Calculated properties

[GGA-PBEsol] LuAl2Si2 (P-3m1): bulk resistivity at room temperature = 12.0 micro-ohm cm
[r²SCAN] PaZn3 (P6_3/mmc): bulk resistivity at room temperature = 54.8 micro-ohm cm
[GGA-PBEsol] Ac2Ni2I (R-3m): bulk resistivity at room temperature = 62.3 micro-ohm cm
[r²SCAN] Ba2NiRhN2 (Pmmm): bulk resistivity at room temperature = 10.2 micro-ohm cm
[GGA-PBEsol] ScCoGa5 (P4/mmm): bulk resistivity at room temperature = 13.9 micro-ohm cm
[r²SCAN] LiB (P6_3/mmc): bulk resistivity at room temperature = 11.3 micro-ohm cm
[GGA-PBEsol] LaCuAl4Ge2 (R-3m): bulk resistivity at room temperature = 17.5 micro-ohm cm
[GGA-PBEsol] PdTe2 (P-3m1): bulk resistivity at room temperature = 17.5 micro-ohm cm; vs measured: resistivity = 23 μΩ cm (single crystal, 295 K, electrical transport)